Simulation summary

Hg4SSeTe2 (P4/mmm); DFT (PBE); density of states within about 0.2 eV of the Fermi energy: 0.569 states/eV per atom
CaSrSn2Se6 (Imm2); AM05; density of states within about 0.2 eV of the Fermi energy: 0.172 states/eV per atom
low clinoenstatite MgSiO3, under biaxial strain of -1.6% in the (010) plane; rigid-ion Morse (force field); average volume per atom: 11 Å³/atom; vs measured: unstrained MgSiO3 (P21/c): volume 10.41 Å³/atom (diffraction)
CaF2 (P42/mnm), +3.6% biaxial strain in the (001) plane; DFT (PBE); a-axis length: 5.424 Å; unit-cell edge length c: 3.502 Å; density: 2.516 g cm⁻³; mean NN distance: 2.299 Å; minimum first-shell distance around Ca: 2.299 Å; first-shell Ca bond distance (max.): 2.346 Å; vs measured: unstrained CaF2 (CaF2 type, Fm-3m): density 3.18 g/cm³
TaMoS2Se2 (P-6m2); r2SCAN meta-GGA (remark: doubtful: it includes the strain energy of another functional's geometry); formation energy: -0.9 eV atom⁻¹
AgInTe2 (I-42d); DFT (PBE) (remark: doubtful: the gap is so narrow that the bands may be crossed or inverted); theoretical smallest direct gap: 0.052 eV; vs measured: smallest direct gap 1.12 eV (300 K, absorption)
BN (P-6m2), under biaxial strain of +2% in the (0001) plane; HSE06 hybrid DFT; theoretical smallest direct gap: 5.670 eV; vs measured: BN (hexagonal (layered), P63/mmc): smallest direct gap 6.42 eV (film, 300 K, photocurrent excitation spectroscopy)
CoAgCu (P3m1); PET-OMat-S (machine-learned potential); average volume per atom: 14 Å³/atom
VS2, isolated sheet, under an in-plane biaxial strain of +2%; r2SCAN meta-GGA; electron affinity (EA): 5.9 eV
WS3 (Pm-3m), under biaxial strain of -2.4% in the (111) plane; PBE0; theoretical electronic band gap: 0.0 eV
Rb2CuSbCl6 (P-3m1), 4.5 GPa; DFT (PBEsol); ΔV/V: -14.40 %
Pt4GeSi3 (R3), lattice fixed to that of Co4GeSi3; DFT (PBE); density of states within about 0.2 eV of the Fermi energy: 0.248 states/eV per atom